First-principles data

With HSE06, we obtain for Ba2Cu2Cd2S5 (barium copper cadmium sulfide) (space group C2/m) (+1% uniaxial strain along [001]) a calculated band gap of 2.2 eV. As measured, unstrained Ba2Cu2Cd2S5 (C2/m) has a band gap of 2.21 eV (UV-vis diffuse reflectance).

Calculations on MoAgNi2 (space group I-4m2) with PBEsol yield a calculated band gap of 0.0 eV.

Calculations on intermetallic SrRhAl6 (space group P4/mmm) with HSE12s yield a calculated band gap of 0.0 eV.

Calculations on TaAlSi (space group Fdd2) with HSE06 yield a calculated band gap of 0.0 eV.

Calculations on Ra2Mg4Se3S3 (space group C2) with revM06 yield a calculated band gap of 4.3 eV.

Calculations on Ca2HgF6 (calcium mercury fluoride) (space group Immm) with DD-RSH-CAM yield a calculated band gap of 8.6 eV.

With HSEsol, we obtain for zirconium monoarsenide (space group R3m) a calculated band gap of 0.0 eV. Experimentally, ZrAs (P63/mmc) has a band gap of 0 eV (metallic, no gap).

With HSE06+D3(BJ), we obtain for La4AsPI4 (space group C2/m) (on the lattice of La4AsPBr4) a calculated band gap of 0.0 eV.

With evGW@r2SCAN, we obtain for tetradymite-type Bi2Te2Se (space group R-3m) (+1.5% uniaxial strain along [1-100]) a calculated band gap of 0.6 eV. Measurements on unstrained Bi2Te2Se (R-3m) find a band gap of 0.3 eV.

With HISS+SOC, we obtain for intermetallic PdAuIn2 (space group Fm-3m) a calculated band gap of 0.0 eV.

With SOGGA, we obtain for intermetallic VRuCu2 (space group P4/mmm) a calculated band gap of 0.0 eV.

With TASK, we obtain for yuanjiangite (SnAu) (+2.4% biaxial strain in the (0001) plane) a calculated band gap of 0.0 eV. Experimentally, unstrained SnAu (B8_1, P63/mmc) has a band gap of 0 eV (a metal, no gap).

Calculations on La5Al (space group Cmmm) with HSE06 yield a calculated band gap of 0.0 eV.

Calculations on Ba4N2FBr (space group R-3m) with HSE06 yield a calculated band gap of 2.0 eV.

Calculations on TlSb2O4Br (space group P4/mmm) with GW (G0W0@PBE) yield a calculated band gap of 1.7 eV.

With AM05, we obtain for SrScAgTe3 (strontium scandium silver telluride) (space group Cmcm) a calculated band gap of 0.4 eV.

With HSE06+D3, we obtain for SiSeS (space group P2_1) a calculated band gap of 3.8 eV.

With PBEsol, we obtain for dipotassium monoxide (space group Pnma) a calculated band gap of 2.3 eV.

Calculations on Cs2RbIrCl6 (space group Fm-3m) with HSE06 yield a calculated band gap of 3.6 eV.

Calculations on intermetallic NbPd2 (space group Immm) (at 2 GPa) with PBEsol yield a calculated band gap of 0.0 eV.

With PBEsol+U, we obtain for ilmenite magnesium titanium trioxide a calculated band gap of 4.1 eV. In experiments on it, the band gap is 3.7 eV (geikielite).

With HSE06, we obtain for Sc2OSeF2 (space group R-3m) a calculated band gap of 2.6 eV.

With HSE06+D3(BJ), we obtain for ZrSn2Te6 (zirconium tin telluride) (space group R-3) a calculated band gap of 0.0 eV.

With GW (G0W0@r2SCAN), we obtain for SnGeSi4 (space group P3m1) a calculated band gap of 0.7 eV.